Simulation summary

r²SCAN run on As₂Ga₃P(010) (Imm2, #44), 17.8-Å-thick slab finished: ionization energy = 5.3 eV
GGA-PBEsol run on O₈ScTa₂Y (P1, #1) finished: density = 7.628 g/cm³, mean distance to the nearest neighbour = 2.022 Å, lattice constant a = 5.065 Å, lattice constant b = 5.121 Å, lattice constant c = 5.291 Å, mean distance from Y to its 7 nearest neighbours = 2.265 Å
r²SCAN+D3(BJ) run on ordered Sn₀.₅Si₀.₅SSe (Pm, #6), 2D slab, 2-layer-thick film (remark: doubtful) finished: ionization energy = 5.8 eV
PBEsol0 run on hexagonal La2O3 (P-3m1), (0001) surface, 18.6 Å film finished: calculated band gap = 6.1 eV; vs experiment: bulk La2O3 (P-3m1): band gap 5.4 eV (single crystal, optical absorption edge)
GGA-PBEsol run on ordered Ga₀.₇₅Al₀.₂₅As₀.₅P₀.₅ (P1, #1), Pb_Ga center (site 3 of 3), sublattice concentration 1/12 finished: substitution energy = 2.1 eV
r²SCAN run on w-boron nitride finished: calculated band gap = 5.8 eV; vs experiment: BN (hexagonal (h-BN), P63/mmc): band gap 5.8 eV (reflection)
GGA-PBE run on Sn₂KAsBr₂ (No. 187), neutral arsenic-on-bromine antisite defect, periodic cell with 24 atoms finished: calculated widest gap near the Fermi level = 0.275 eV
r²SCAN run on PtSiTi (Pnma, #62), Si_Ti⁰ center, simulation box of 24 atoms finished: mean outward shift of the defect site's first shell of neighbours = 0.011 Å, largest shift of a host atom = 0.213 Å
GGA-PBEsol run on Sr2CuO4, (001) film, about 12 Å thick (on the ordered crystal's own axes), with Pb for the outermost Sr (remark: doubtful) finished: density of states within about 0.2 eV of the Fermi level = 0.341 states/eV per atom
GGA-PBE run on ordered Zr₀.₅Ti₀.₅O₂(100) (C2/m, #12), 5.1-Å-thick slab finished: mean distance to the nearest neighbour = 1.975 Å, distance between the film's outermost nuclei = 3.990 Å, shortest distance between two atoms = 1.896 Å
r²SCAN+SOC run on Ag₂Mo₃ (C2/m, #12) finished: density of states within about 0.2 eV of the Fermi level = 0.588 states/eV per atom
GGA-PBEsol run on ordered HfTa₁.₅Nb₀.₅N₃ (P6̄m2, #187), Nb_Hf⁰ center, simulation box of 48 atoms finished: density of states within about 0.4 eV of the Fermi level = 0.270 states/eV per atom
GGA-PBEsol run on AuSn (Cmcm), neutral Au-on-Sn antisite, under -1.5% of biaxial strain in the (11-20) plane, 32-atom cell finished: mean outward shift of the defect site's first shell of neighbours = -0.016 Å, largest shift of a host atom = 0.042 Å
r²SCAN+rVV10 run on HfZr2SnSe8 (C2/m), sheet, 2 layers finished: electron affinity = 5.7 eV
r²SCAN run on ordered Zr₀.₅Ti₀.₅GeSi(100) (C2, #5), 6.6-Å-thick slab (remark: doubtful: it includes the strain energy of another functional's geometry) finished: surface energy = 1.6 J/m²
DFT-LDA run on S₆SnTa₃ (P6₃/mcm, #193), Vac_Sn⁰ center, 40 atoms per supercell, pure elements as reference finished: formation energy = 1.2 eV
SevenNet-0 (machine-learned potential) run on TiO2-II (Pbcn), (001) surface, 4.9 Å film finished: surface energy = 0.7 J/m²; vs experiment: TiO2 (rutile, P42/mnm): mean surface energy 2.2 J/m² (anhydrous surface)
GGA-PBE run on α-titanium, Hᵢ⁰ center, simulation box of 36 atoms finished: largest shift of a host atom = 0.041 Å
DFT-LDA run on brunogeierite (Fe₂GeO₄), Ag_Ge center, sublattice concentration 1/4 finished: density of states within about 0.4 eV of the Fermi level = 0.612 states/eV per atom, spin polarisation near the Fermi level = -54.46 %, net spin moment of the cell = 34.15 μB, largest spin moment on one atom = 3.726 μB
GGA-PBEsol run on N₈O₆Sc₃Si₆Y (Cm, #8) finished: mean distance from Y to its 9 nearest neighbours = 2.528 Å, mean distance from Sc to its 9 nearest neighbours = 2.458 Å
r²SCAN run on monoclinic cobalt monogermanide(110), 3.6-Å-thick slab finished: density of states within about 0.2 eV of the Fermi level = 0.866 states/eV per atom
GGA-PBE run on MnP-type PdSi (Pnma) finished: density of states within about 0.2 eV of the Fermi level = 0.256 states/eV per atom
PBE+D3(BJ) run on ordered Hf₀.₅Ti₀.₅SSe (Pm, #6) finished: volume = 21 Å³ per atom
GGA-PBE run on InN, (11-20) film, about 7 Å thick, with Al for the outermost In finished: mean distance to the nearest neighbour = 1.910 Å, height between the outermost atoms = 4.632 Å, distance from a replaced site to the nearest atom of the rest of the film = 1.817 Å
r²SCAN run on AsCd(001) (Pbca, #61), 12.3-Å-thick slab finished: calculated band gap = 0.7 eV
PW91 run on ordered Zn₀.₂₅Cd₀.₇₅Se₀.₅Te₀.₅ (P3m1, #156), In_Cd center (next to 4 Te), sublattice concentration 1/12 (remark: doubtful: it includes the strain energy of another functional's geometry) finished: substitution energy = 0.5 eV
r²SCAN run on C₂SiTi (P3m1, #156), Bi_Si center (site 4 of 4), sublattice concentration 1/12 finished: substitution energy = 3.9 eV
GGA-PBE run on HfRh3 (Pm-3m), (111) surface, 6.8 Å film finished: mean distance to the nearest neighbour = 2.725 Å, distance between the film's outermost nuclei = 4.432 Å, shortest distance between two atoms = 2.709 Å
GGA-PBE run on Sc6AlIn3N10 (Amm2) finished: volume = 12 Å³ per atom
rev-vdW-DF2 run on ZrSnSSe3 (P3m1), under +2.4% of biaxial strain in the (0001) plane finished: lattice constant a = 3.873 Å, lattice constant c = 11.98 Å
r²SCAN run on CrB-type molybdenum monoboride, Oᵢ⁰ center, simulation box of 28 atoms finished: density of states within about 0.4 eV of the Fermi level = 0.380 states/eV per atom
GGA-PBEsol run on CoNiSi₂Ti (I4̄m2, #119) finished: lattice constant a = 3.565 Å, lattice constant c = 9.828 Å, density = 5.895 g/cm³, mean distance to the nearest neighbour = 2.330 Å, shortest distance between two atoms = 2.222 Å